Compound & Space group & Functional & Remark & Result & experimental value \\
\hline
rock-salt MgO (100) grown on scheelite-type ZrGeO4 (001) & - & r2SCAN+rVV10 with HSE06 band edges & - & VBM of the film relative to the substrate 0.757 eV; CBM of the film relative to the substrate 1.63 eV & - \\
chalcopyrite AgInTe2 (110) grown on cubic PbTe (110), fit 2 & - & r2SCAN+rVV10 with HSE06 band edges & - & VBM of the film relative to the substrate -0.0998 eV; CBM of the film relative to the substrate 0.312 eV & - \\
cubic MgS (100) grown on rosiaite-type PbSb2O6 (10-12) & - & r2SCAN+rVV10 with HSE06 band edges & - & VBM of the film relative to the substrate 0.691 eV; CBM of the film relative to the substrate 1.31 eV & - \\
wurtzite-derived BeSiN2 & - & r2SCAN+rVV10 & - & V/N 8 A^3/atom & volume = 8.36 Å³/atom (diffraction) \\
TcDyB2 & #62 & r²SCAN & - & mass density 9.32 g cm⁻³; E_hull (compound itself excluded from the hull) -41 meV per atom; density of states at the Fermi level 0.10 per eV per atom & - \\
NiMoHfB2 & #44 & r²SCAN & - & net magnetic moment μ 0.0 μB per atom & - \\
cubic TiN (100) deposited on orthorhombic SiSe2 (010) & - & r2SCAN+rVV10 with HSE06 band edges & this method failed a lab check: a barrier's change between two metals on one substrate & electron barrier height 0.319 eV; hole barrier height 2.34 eV & - \\
cubic TbHg (110)/fcc Cu (100) interface, fit 3 & - & r2SCAN+rVV10 & - & work of separation 2.62 J m⁻²; d_min (film–substrate) 2.68 angstrom; work function difference (film minus the substrate) -0.918 eV & - \\